{"compound": "BaGdSi4", "space_group": "Immm", "system": "+1% biaxial strain in the (010) plane", "method": "SevenNet-0 (machine-learned potential)", "average volume per atom [A^3/atom]": 22.7}
{"compound": "CdZnTe2", "space_group": "R3m", "method": "bond-order (force field)", "average volume per atom [A^3/atom]": 30.7}
{"compound": "NiRuSn8", "space_group": "I-4c2", "method": "SevenNet-0 (machine-learned potential)", "average volume per atom [A^3/atom]": 23.3}
{"compound": "AsCu3S4", "space_group": "Pmn2_1", "system": "+0.8% biaxial strain in the (001) plane", "method": "r2SCAN meta-GGA", "average volume per atom [A^3/atom]": 18.3, "observed": "unstrained AsCu3S4 (Pmn21): volume 18.27 Å³/atom (diffraction)"}
{"compound": "C2CdGeZr4", "space_group": "P-6m2", "method": "DFT (PBEsol)", "average volume per atom [A^3/atom]": 17.0}
{"compound": "B2 PdAl", "space_group": "Pm-3m", "method": "MACE-MPA-0 (machine-learned potential)", "average volume per atom [A^3/atom]": 14.4}
{"compound": "AuNiSe2", "space_group": "Amm2", "system": "at 3 GPa", "method": "SevenNet-0 (machine-learned potential)", "average volume per atom [A^3/atom]": 21.2}
{"compound": "Mn4ScTa", "space_group": "P-6m2", "system": "+2.4% biaxial strain in the (0001) plane", "method": "PET-OMat-S (machine-learned potential)", "average volume per atom [A^3/atom]": 13.8}
{"compound": "CuMnP", "space_group": "P-62m", "method": "MACE-MPA-0 (machine-learned potential)", "average volume per atom [A^3/atom]": 12.6}
{"compound": "S7SeZn8", "space_group": "P3m1", "system": "+2% uniaxial strain along [0001]", "method": "Stillinger-Weber (force field)", "average volume per atom [A^3/atom]": 20.3}
{"compound": "In2SiF6", "space_group": "Fm-3m", "method": "DFT-LDA", "average volume per atom [A^3/atom]": 14.8}
{"compound": "AlCoMoTi", "space_group": "Pmmm", "method": "EAM (force field)", "remark": "doubtful: it relaxed to a cell whose proportions differ from the given one's by over 8%", "average volume per atom [A^3/atom]": 15.6}